Computed values

Formula, Space group, Case, Functional, Remark, Result, experimental value
Rh2Cu, P-3m1, "Co substituting for Cu, 1 in 9", PBEsol, -, density of states within about 0.4 eV of the Fermi level 1.255 states/eV per atom; spin polarisation near the Fermi level -5.50 %; largest spin moment on one atom 1.724 μB, -
Ag2HgGeTe4, I-4, "Co substituting for Ag (site 1 of 2), 1 in 8", PBEsol, "doubtful: the moment doesn't fit the electron count, so bands are partly filled on this k-mesh", computed gap between filled and empty levels 0.000 eV, -
ScIrGa, Pnma, "(001) surface, 15.0 Å film", PET-OMat-S (machine-learned potential), -, surface energy 1.7 J/m2, -
lithium indium fluoride (LiInF3), P-1, "(110)-oriented surface, t_film = 8.8 Å", PBEsol, -, surface energy 0.7 J/m2, -
intermetallic ErCuPb, P63mc, -, HISS, -, computed band gap 0.0 eV, -
Cd5S2Se2Te, Cm, "I_Te, substituted fraction x = 1/4", PET-OMat-S (machine-learned potential), -, substitution energy -0.1 eV, -
intermetallic Mg6Pd2Cu(11-20) surface, P-3m1, t_film = 6.9 Å, r2SCAN+SOC, -, density of states within about 0.2 eV of the Fermi level 0.468 states/eV per atom, -
intermetallic MgInBi, F-43m, "neutral Bi_In, supercell size: 24 atoms, reference: pure elements", HSE06, doubtful: it includes the strain energy of another functional's geometry, formation energy 0.7 eV, -
hafnium zirconium titanium silicide (HfZr2TiSi8), Amm2, "Nb_Zr, substituted fraction x = 1/8", HSEsol, -, density of states within about 0.4 eV of the Fermi level 0.227 states/eV per atom, -
intermetallic HfZrRuRh(110) surface, F-43m, t_film = 6.9 Å, r2SCAN, -, mean distance to the nearest neighbour 2.743 Å; distance between the film's outermost nuclei 4.741 Å; shortest distance between two atoms 2.653 Å, -
Fe3InSn2, Cmmm, -, r2SCAN, not the ground state, computed band gap 0.0 eV, -
intermetallic Ta4Ir5Zn, P4/mmm, -, r2SCAN, -, density of states within about 0.2 eV of the Fermi level 0.699 states/eV per atom, -
intermetallic W2RuPt(100) surface, I4/mmm, t_film = 5.8 Å, BEEF-vdW, -, density of states within about 0.2 eV of the Fermi level 1.089 states/eV per atom, -
titanium manganese antimonide (TiMn2Sb), Fm-3m, "(110)-oriented surface, t_film = 8.5 Å", PET-OMat-S (machine-learned potential), -, surface energy 1.5 J/m2, -
intermetallic TaMo6, I4/mmm, -, EAM (force field), -, bulk modulus 252 GPa, -
chalcostibite CuSbS2, -, "Cr_Cu, substituted fraction x = 1/8", PET-OMat-S (machine-learned potential), -, substitution energy 0.5 eV, -
Mg3Se2Te, Cc, "(010) surface, 6.5 Å film", LDA, doubtful: it includes the strain energy of another functional's geometry, surface energy 0.6 J/m2, -
Ca4AuZn, P4/mmm, -, optB88-vdW, doubtful: it includes the strain energy of another functional's geometry, formation energy -0.4 eV/atom, -
intermetallic VInGa3, R-3m, -, r2SCAN, -, density of states within about 0.4 eV of the Fermi level 0.533 states/eV per atom; spin polarisation near the Fermi level -26.07 %; largest spin moment on one atom 0.754 μB; energy of mixing from VGa4 and VIn4 in the Im-3m structure 10.49 meV/atom, -
intermetallic Li5Tl2, R-3m, "Cd_Tl, substituted fraction x = 1/8", SevenNet-0 (machine-learned potential), -, substitution energy 0.1 eV, -
lithium chromium chloride (Li2CrCl4), C2/c, -, LDA, not the ground state, largest spin moment on one atom 3.680 μB, -
MgLa2Al, P4/mmm, -, r2SCAN, -, volume 30 Å³/atom, -
iron zirconium silicide (Fe2ZrSi2), I4/mmm, "(100)-oriented surface, t_film = 5.7 Å", PBEsol, -, magnetic moment 0.3 μB/atom, -
BaPd2Sb2, -, "(100) film, about 7 Å thick, with Pt for the outermost Pd", optB88-vdW, -, density of states within about 0.2 eV of the Fermi level 0.634 states/eV per atom, -
ScAgGe, P-6m2, "(11-20) surface, 8.6 Å film", optPBE-vdW, doubtful: it includes the strain energy of another functional's geometry, surface energy 1.2 J/m2, -
SrSnTeO6(11-20) surface, P312, t_film = 8.0 Å, SCAN+rVV10, -, computed smallest direct gap 2.162 eV, -
cesium zinc silicide (Cs2ZnSi), Cmcm, "neutral V_Cs, supercell size: 32 atoms, reference: pure elements", PET-OMat-S (machine-learned potential), -, formation energy 0.3 eV, -
HgO, P3221, -, HSE06, -, computed widest gap near the Fermi level 2.417 eV; computed gap between filled and empty levels 2.417 eV, HgO (Pnma): band gap = 2.2 eV (at an unstated temperature)
Ba4PoI4(110) surface, C2/m, t_film = 9.2 Å, PBEsol, -, computed band gap 0.0 eV, -
lead zinc selenide (PbZnSe2), P63mc, "2D sheet, 1L", r2SCAN+rVV10, doubtful, ionization potential 3.3 eV, -
calcium tin oxide (Ca2SnO4), Pbam, "(100)-oriented surface, t_film = 5.7 Å", HSE06, -, computed smallest direct gap 2.800 eV, bulk Ca2SnO4 (Pbam): band gap = 5.05 eV
Zr2I4BrCl, Pm, -, r2SCAN+D3(BJ), -, volume 36 Å³/atom, -